Calculated properties

[vdW-DF2] NaYTe₄O₁₀ (P4₂/nbc): formation energy from the elements = -1.74 eV per atom
[DFT-PBEsol] monoclinic bismuth manganese trioxide (C2/c): formation energy from the elements = -1.45 eV per atom
[HSEsol] LiBaB₉O₁₅ (R3̄c): formation energy from the elements = -2.70 eV per atom
[PBE+D3] antifluorite Na2S (Fm-3m): formation energy from the elements = -1.15 eV per atom [lab value: formation enthalpy -366.1 kJ/mol (298 K)]
[DFT-PBE] Tm2CdS4 (Fd-3m): formation energy from the elements = -1.69 eV per atom
[optB88-vdW] Ca3WO6 (P21/c): formation energy from the elements = -3.13 eV per atom [lab value: formation enthalpy -2933 kJ/mol (298 K)]
[DFT (LDA)] Li3N (P6/mmm): formation energy from the elements = -0.56 eV per atom [lab value: formation enthalpy -164.56 kJ/mol (298 K)]
[LAK] antimony selenide iodide (Pnma): formation energy from the elements = -0.30 eV per atom [lab value: formation enthalpy -77.31 kJ/mol (powder, 298 K, electromotive force)]
[DFT-PBEsol] BGSe (Pc): formation energy from the elements = -0.86 eV per atom
[B3LYP] palladium monoselenide (P4₂/mbc): formation energy from the elements = -0.46 eV per atom
[hybrid DFT (HSE06)] gamma-CsPbI3 (Pnma): formation energy from the elements = -1.15 eV per atom [lab value: formation enthalpy -538.9 kJ/mol, or -1.117 eV/atom (solution calorimetry in DMSO)]
[PBE0] cuprous thiocyanate (Pbca): formation energy from the elements = 0.13 eV per atom
[HSEsol] Hg₃AsS₄Cl (P6₃mc): formation energy from the elements = -0.34 eV per atom
[rVV10] BaSn₂S₅ (Pccn): formation energy from the elements = -0.91 eV per atom
[DFT-PBEsol] Ti₂Ga (P6₃/mmc): formation energy from the elements = -0.44 eV per atom [lab value: formation enthalpy -117 kJ/mol (powder, 298 K, direct synthesis calorimetry)]
[vdW-DF-cx] pentatitanium trisilicide (P6₃/mcm): formation energy from the elements = -0.81 eV per atom [lab value: formation enthalpy -139 kcal/mol (298 K)]